NaTl-type LiZn (space group Fd-3m)
functional: phonons alone in PBEsol, at 300 K
300 K mean free path of conduction electrons: 12.0 nm

AuNa2 (space group I4/mcm, No. 140)
functional: r2SCAN meta-GGA
volume per atom: 24.9 A^3/atom
experimental value: volume = 25.31 Å³/atom (diffraction)

TiP-type zirconium monoarsenide
functional: r2SCAN meta-GGA
volume per atom: 20.5 A^3/atom
experimental value: volume = 20.16 Å³/atom (diffraction)

titanium(III) oxide (space group Pbcn, No. 60)
functional: DFT (PBEsol)
density: 4.82 g/cc
Fermi-level density of states: 0.59 per eV per atom
experimental value: Ti2O3 (corundum, R-3c): density = 4486 kg/m³ (calculated density)

CsNa2Bi (space group Pmmn)
functional: HSE06 hybrid DFT
theoretical E_gap: 0.48 eV

IrCa4N3 (space group C2/m, No. 12)
functional: r2SCAN+rVV10
theoretical E_gap: 0.00 eV

Ir2CaGe2 (space group I4/mmm, No. 139)
functional: r2SCAN+rVV10
total solar absorptance of a smooth, flat surface: 51 %
intermediate-to-maximum principal plasma frequency ratio: 0.74
average C_abs/V of a small sphere in water (λ = 400–700 nm): 16.8 μm² per μm³

La3CaON3 (space group Pmm2, No. 25)
functional: GW (G₀W₀@r2SCAN)
theoretical E_gap: 1.35 eV

filled skutterudite Ru4EuP12
functional: r2SCAN meta-GGA
magnetic moment: 0.40 μB/atom
experimental value: saturation moment per atom = 0.35 μB (filled skutterudite, single crystal, 2 K, near saturation at 0.3 T)

cesium tellurite (space group P321, No. 150)
functional: r2SCAN meta-GGA
density: 4.58 g/cc
energy above the convex hull of competing phases: -121 meV atom⁻¹
cohesion energy: 3.64 eV/atom

Cd3PtBa4 (space group Im-3m, No. 229)
functional: r2SCAN+rVV10
theoretical E_gap: 0.00 eV

CaKBO3 (space group C2/m, No. 12)
functional: r2SCAN meta-GGA
ε_s: 8.5

BaTiAs2O8 (space group C2/m, No. 12)
functional: r2SCAN meta-GGA
density: 4.33 g/cc
energy above the convex hull of competing phases: -19 meV atom⁻¹
cohesion energy: 5.22 eV/atom

Rb2PtTe2 (space group Immm)
functional: r2SCAN meta-GGA
high-frequency dielectric constant: 6.17

AlZr3N (space group Cmcm, No. 63)
functional: DFT (PBEsol)
fully quasi-harmonic average linear thermal expansivity at 300 K using the PBEsol functional: 6.8 ppm/°C
fraction of the positive thermal expansion canceled by negative-Grüneisen modes at 300 K (PBEsol): 0.0 %

Al2Mg2Se5 (space group P-3m1, No. 164)
functional: r2SCAN meta-GGA
electron effective mass: 0.23 mₑ